According to HISS, intermetallic Dy2CuGa [#123] (remark: not the ground state) has a calculated E_gap of 0.00 eV. According to AM05, NiCo2CuSn4 [C2/m] (on the lattice of NiAu2CuSn4) has a calculated E_gap of 0.00 eV. At the MS-PBEl level, NbNi4Al [F-43m] shows a calculated E_gap of 0.00 eV. At the r²SCAN+D3(BJ) level, C6H8I4Hg2N2 [#2] (at 8 GPa) shows a calculated E_gap of 1.54 eV. According to LDA, L12 TiPt3 [#221] (-1% uniaxial strain along [001]) has a calculated E_gap of 0.00 eV. At the optB86b-vdW level, PPbF7 [#2] shows a calculated E_gap of 5.68 eV. According to mTASK, MnP-type PdSi [#62] (+2.25% uniaxial strain along [010], other dimensions held) has a calculated E_gap of 0.00 eV. Experiment gives unstrained PdSi (B31, Pnma) a band gap of 0 eV (a metal, no gap). According to HSE06, CrWP8 [C2] has a calculated E_gap of 0.00 eV. According to LDA, C14H6Br2O2 [#2] (at 6 GPa) has a calculated E_gap of 0.88 eV. According to HSE06+D3(BJ), SiSe2 [#164] has a calculated E_gap of 1.11 eV. Experimentally, SiSe2 (phase not stated) has a band gap of 2.4 eV. According to r²SCAN+SOC, Sc3Ga2Al2N7 (scandium gallium aluminum nitride) [#160] has a calculated E_gap of 1.11 eV. At the HSE06 level, In3AlP3As [#156] (-1.5% biaxial strain in the (0001) plane) shows a calculated E_gap of 1.38 eV. At the r²SCAN+rVV10 level, intermetallic TiRu2Al5 [#8] shows a calculated E_gap of 0.00 eV. According to HSE06, ordered Si0.5Ge0.375Sn0.125 [#38] (at 2 GPa) has a calculated E_gap of 0.51 eV. At the SOGGA11 level, intermetallic Ce2Pt4ZnSn3 [#115] shows a calculated E_gap of 0.00 eV. According to r2SCAN, intermetallic Hf4CuAl [#123] has a calculated E_gap of 0.00 eV. According to LDA, Ba4Hf3S10 (barium hafnium sulfide) [#139] (+2.4% shear strain between [100] and [001]) has a calculated E_gap of 0.41 eV. According to HSE06, Ca3Ti2O7 [Cmc21] has a calculated E_gap of 4.00 eV. Experimentally, Ca3Ti2O7 (Cmc21) has a band gap of 3.94 eV (single crystal, 300 K, optical absorption). According to HSE06, BePb4S3Se2 [#139] has a calculated E_gap of 1.53 eV. According to HSE06, Hg2SnSiAs4 [#39] has a calculated E_gap of 0.00 eV. At the r²SCAN+D3(BJ) level, NbSe2 (niobium selenide) [#186] (-1% uniaxial strain along [11-20]) shows a calculated E_gap of 0.00 eV. Measurements on unstrained NbSe2 (trigonal prismatic polymorph) find a band gap of 0 eV (a metal, no gap). At the GW (G0W0@HSE06) level, RbAuS2O8 [#2] shows a calculated E_gap of 5.51 eV. At the HSE06 level, BiNbO4 [Cmc21] (+2% uniaxial strain along [100]) shows a calculated E_gap of 3.68 eV. In the lab, unstrained BiNbO4 (phase not stated) shows a band gap of 3.5 eV. At the HSE06+D3 level, Sb4TeSe3I4 [#156] shows a calculated E_gap of 1.53 eV. At the HSE06 level, TaPtNi2 [P4/mmm] shows a calculated E_gap of 0.00 eV. According to AM05, intermetallic VNi7 [#187] has a calculated E_gap of 0.00 eV. At the r²SCAN-L level, InAl5PSb5 [#156] (remark: doubtful: the gap is so narrow that the bands may be crossed or inverted) shows a calculated E_gap of 0.04 eV. According to r²SCAN+D3(BJ), SiS2 [C2/m] has a calculated E_gap of 1.33 eV. According to HSE06, intermetallic CoNi2CuSn4 [#156] has a calculated E_gap of 0.00 eV. At the GW (G0W0@r²SCAN) level, Pb2ZnS2Se [#36] (-1.5% biaxial strain in the (001) plane, other dimensions held) shows a calculated E_gap of 1.39 eV. At the PBEsol0 level, Ga3Al2N2P3 [#8] shows a calculated E_gap of 1.48 eV. According to MS2, Li2MnSiSe4 [#121] (+1.5% biaxial strain in the (001) plane) has a calculated E_gap of 1.95 eV.